First-principles data

## Ba2AlTaO6 (space group Fm-3m), initial symmetry R-3
LDA results
formation energy: -3.4 eV per atom

## NiCu (space group I4_1/amd), +2.25% isotropic strain within the (001) plane
EAM (force field) results
volume: 12 Å3/atom

## KLaTiO4 (space group P4/nmm)
PBEsol results
volume: 14 Å3/atom
lab value: volume = 14.20 Å³/atom (298 K, diffraction)

## HfZrVS6 (space group P3m1)
PBE+D3(BJ) results
formation energy: -1.4 eV per atom

## LuCo2GeSi (space group I4mm)
SCAN results
N(E) within ~0.2 eV of E_F: 0.414 states/eV per atom

## Hf2ZrTaSe8 (space group P2/m)
PBE+D3(BJ) results
remark: doubtful
N(E) within ~0.4 eV of E_F: 0.272 states/eV per atom

## MgZnSn2O6 (space group R3), +1% biaxial strain in the (0001) plane
PBE results
elastic strain energy: 2.274 meV/atom
mean in-plane stress (negative in compression): 3.295 GPa

## HfTaTi2Si4 (space group Pmm2), at 3 GPa
vdW-DF-cx results
N(E) within ~0.2 eV of E_F: 0.561 states/eV per atom

## Pb2ZrHfO6 (space group Pmm2), -0.8% uniaxial strain along [001]
CHGNet 0.3.0 (machine-learned potential) results
elastic strain energy: 0.343 meV/atom
axial stress under uniaxial loading (tensile positive): -0.921 GPa

## KSbO2 (space group C2/c)
PBEsol results
formation energy: -1.6 eV per atom

## cubic LaAlO3 (space group Pm-3m), -3% uniaxial strain along [001]
HSE06@PBE results
calculated energy band gap: 4.8 eV
lab value: unstrained LaAlO3 (rhombohedral perovskite, R-3c): band gap = 5.5 eV (single crystal, 300 K, VUV optical absorption)

## ordered Mg0.25Cd0.25Zn0.5O (space group P3m1)
MACE-MPA-0 (machine-learned potential) results
volume: 13 Å3/atom

## NbSe2 (space group P6_3/mmc), in the NbS2 lattice
PBE+D3(BJ) results
lowest ω_opt(Γ) (< 0 if imaginary): 51.45 cm^-1

## ordered MoS1.75Se0.25 (space group Cm), -0.8% isotropic strain within the (100) plane
PBE+D3(BJ) results
elastic strain energy: 2.151 meV/atom
mean in-plane stress (negative in compression): -2.247 GPa

## RbBiS2 (space group R-3m)
SCAN results
calculated energy band gap: 1.5 eV
lab value: band gap = 1.36 eV (300 K, thermal gap)

## ordered InP0.5Sb0.5 (space group R3m)
PBE+D3 results
remark: without LO-TO splitting
ω_max(Γ): 289 cm^-1

## CsGaBrF2 (space group Imm2)
PBEsol+D3(BJ) results
calculated minimum direct band gap: 3.170 eV

## Ta3Nb4P7 (space group C2/m)
PBE results
volume: 16 Å3/atom

## SiSe2 (space group P3_121)
PBEsol results
volume: 25 Å3/atom
lab value: SiSe2 (Ibam): volume = 28.28 Å³/atom (diffraction)

## ordered Sr0.25Ca0.75Si2 (space group C222), uniaxial strain ε = -2.4% along [010]
r2SCAN results
largest Sr–ligand distance in the first coordination shell: 3.294 angstrom
average transverse strain: 0.826 %

## HfSeTe (space group P2/m), uniaxial strain ε = +2.4% along [100]
vdW-DF-cx results
elastic strain energy: 2.063 meV/atom
axial stress under uniaxial loading (tensile positive): 0.933 GPa

## TaHfW2N4 (space group Pmm2), Pmm2 order with 22% unlike pairs
WC results
N(E) within ~0.4 eV of E_F: 0.273 states/eV per atom

## CaFe2HfO6 (space group R32)
PBEsol results
formation energy: -2.2 eV per atom

## covellite CuS (space group P6_3/mmc), uniaxial strain ε = +2.4% along [0001]
PBE results
volume: 18 Å3/atom
lab value: unstrained CuS (P63/mmc): volume = 17.01 Å³/atom (diffraction)

## RuCoSi4 (space group P4/mmm)
r2SCAN results
lowest ω_opt(Γ) (< 0 if imaginary): 147.2 cm^-1

## Ni2Ge (space group Pnma)
PBE results
volume: 12 Å3/atom

## ZrNb3C4 (space group R-3m)
CHGNet 0.3.0 (machine-learned potential) results
volume: 12 Å3/atom

## cubic BaCrO3
PBE results
remark: not the ground state
net magnetization: 0.4 μB/atom

## GeBiTe2 (space group C2/m)
PBE results
remark: doubtful
N(E) within ~0.4 eV of E_F: 0.535 states/eV per atom
E − E(R-3m ordering): 15.13 meV/atom

## NbW3S8 (space group Pmm2), -1% biaxial strain in the (010) plane
PBE+D3(BJ) results
largest S–ligand distance in the first coordination shell: 2.442 angstrom
strain perpendicular to the (010) plane: 0.278 %

## PbTiN2 (space group R-3m), at a pressure of 6 GPa
PBE results
ΔV/V: -3.513 %

## orthorhombic CrVO4 (space group Cmcm)
r2SCAN+rVV10 results
remark: not the ground state
calculated energy band gap: 1.3 eV
lab value: optical gap = 2.62 eV (from a Tauc plot for direct transitions, at room temperature, by optical absorption, on a pressed polycrystalline pellet)